DFT results

We ran r²SCAN+rVV10 on Os₂LaB₂ (No. 180) and found that its crystal density is 11.71 g/cm^3, its formation energy ΔEcp relative to the most competing phases is 85 meV per atom, its crystal binding energy relative to isolated atoms is 7.21 eV per atom and its density of states at the Fermi level is 0.57 per eV per atom.
When Pd₈Ba₈O₂₃(110) surface (No. 2) (on: cation) is calculated with r2SCAN, the CO adsorption energy at a metal or metalloid cation site is -0.32 eV, the H₂O adsorption energy at a metal or metalloid cation site is -1.00 eV and the relative energy of adsorption ΔEad(CO) − ΔEad(H₂O) at a surface metal or metalloid ion is 0.68 eV.
When KBa₂O₅As (No. 140) is calculated with HSE06, the calculated bandgap energy is 3.75 eV.
We ran r2SCAN on Hg₂Pd₉Ca(0001) surface (No. 166) (another cut) and found that its γ_surf is 1.03 J/m².
When Al₂PtLi₂(0001) surface (No. 166) is calculated with PBEsol, the γ_surf is 0.83 J/m².
We ran r2SCAN on the neutral V_Co defect in Ni₂Co₂Mn₂ScSb₃ (No. 119) and found that its total magnetic moment change ΔM upon vacancy formation is -2.61 μ_B.
When Be₁₇Sr₁₂O₂₉ (No. 216) is calculated with HSE06, the calculated smallest direct band-gap energy Eg,dir is 4.82 eV.
We ran r2SCAN on CsCl-type RuSc(111) surface and found that its γ_surf is 2.15 J/m².
We ran r2SCAN on ReTi₃₅Hf₁₂ (No. 38) and found that its mean atomic volume is 18.5 Å³/atom.
When Ruddlesden–Popper Ti₂Sr₃O₇ is calculated with HSE06, the calculated bandgap energy is 3.44 eV. Experiment gives Ti2Sr3O7 (I4/mmm) a band gap of 3.44 eV (powder, 295 K, diffuse reflectance).
When Al₁₇Zn₆LiTe₃₂ (No. 1) is calculated with HSE06, the calculated band-gap energy (incl. SOC) is 2.04 eV, the crystal density is 4.68 g/cm^3 and the formation energy ΔEcp relative to the most competing phases is 12 meV per atom.
We ran r²SCAN+rVV10 on MoAs₂S(001) surface (No. 2) and found that its γ_surf is 0.58 J/m².
When Fe4GaTe (P-62m) is calculated with r2SCAN, the mean atomic volume is 16.9 Å³/atom.
We ran r²SCAN+rVV10 on SnZnRu₂ (No. 225) and found that its mean atomic volume is 14.8 Å³/atom.
When BaSc8As4Se6 (P2/m) is calculated with PBEsol, the net magnetic moment μ is 0.00 Bohr magnetons per atom.
We ran r2SCAN on La₄CsAs₂Te₃ (No. 166) and found that its K0 is 44 GPa.
We ran r²SCAN+rVV10 on Hf₅Rb₂Cs₂O₁₂ (No. 147) and found that its net magnetic moment μ is 0.00 Bohr magnetons per atom.
When ZnSc3InGa4TiO15 (C2/m) is calculated with r2SCAN, the high-frequency dielectric constant is 4.03, the lowest optical phonon frequency at Γ is 34 1/cm and the wavenumber of the highest vibrational mode at the Brillouin zone center with TO–LO splitting is 864 1/cm.
When Pt₃Ni₃GeSi₂ (No. 189) is calculated with r2SCAN, the K0 is 219 GPa.
When Mn4Ge3Si (R3) is calculated with r2SCAN, the K0 is 101 GPa.
We ran r²SCAN+rVV10 on SnBe₃Cu₄ (No. 129) and found that its net magnetic moment μ is 0.00 Bohr magnetons per atom.
When TaO₂ (No. 88) is calculated with r2SCAN, the heat of formation is -2.85 eV per atom.
When GaCr₃W₂(10-13) surface (No. 164) is calculated with r2SCAN, the γ_surf is 3.02 J/m².
When PtNiGeSi(102) surface (No. 11) (no spin) is calculated with r2SCAN, the γ_surf is 1.36 J/m².
When the (112) surface of NiPt6Al (P4/mmm) is calculated with r2SCAN (remark: on (112), O next to Al and Ni, H to Pt), the adsorption energy ΔE_ads of H₂O dissociated into neighboring fragments, calculated with r2SCAN is -1.00 eV.
When Cs₂Ge₂O₃ (No. 199) is calculated with the study of doping limits (r²SCAN, against HSE06's band edges), the p-type doping limit relative to the valence band maximum is -0.32 eV and the n-type dopability limit below the conduction-band minimum (CBM) is 0.67 eV.
We ran r2SCAN on Ir₂PdO₆(110) surface (No. 136) and found that its work function Φ is 6.48 eV.
When the neutral V_Zn defect in ZnNa₂H₂Te (No. 59) (Zn-rich) is calculated with r²SCAN+rVV10, the energy of formation is 0.75 eV.
When PtLi₂Si (No. 216) is calculated with r2SCAN, the net magnetic moment μ is 0.00 Bohr magnetons per atom.
We ran r2SCAN on Mo₃N₄ (No. 176) and found that its mean atomic volume is 12.0 Å³/atom.
We ran r²SCAN+rVV10 on VAcO₄(110) surface (No. 62) (remark: perhaps lowered by a distortion) and found that its γ_surf is 0.93 J/m².
When RhLu(110) surface (No. 221) is calculated with r2SCAN, the work function Φ is 3.84 eV.